Calculated properties

formula & symmetry & system & theory & result & experiment \\
\hline
orthorhombic Sc$_{2}$Ti$_{3}$Si$_{4}$(101) slab & #62 & - & r²SCAN & surface energy 1.78 J/m² & - \\
monoclinic K$_{3}$FeO$_{3}$ & #12 & - & r2SCAN+U & net moment per magnetic atom with spins free to turn 0.00 μB & - \\
C54 titanium digermanide & #70 & - & r²SCAN & volume 15.8 Å³ per atom & volume = 15.97 Å³/atom (diffraction) \\
monoclinic BeGeAsP & #9 & - & HSE & calculated least direct gap 1.73 eV & - \\
Bi2TiO5 & Cmc21 & - & HSE & calculated band gap 3.92 eV & - \\
IrAu8 & I4/mmm & (100) surface & r²SCAN & surface energy 1.15 J/m² & - \\
monoclinic cyanuric chloride (C$_{3}$N$_{3}$Cl$_{3}$) & #15 & (50$\bar{1}$) slab & r2SCAN+D4 & surface energy 0.14 J/m² & - \\
trigonal Ti$_{3}$TeS$_{5}$ & #156 & - & r²SCAN & density 3.70 g/cm³; energy above competing phases 29 meV/atom; cohesive energy 4.84 eV/atom; states at Fermi level 0.24 per eV per atom & - \\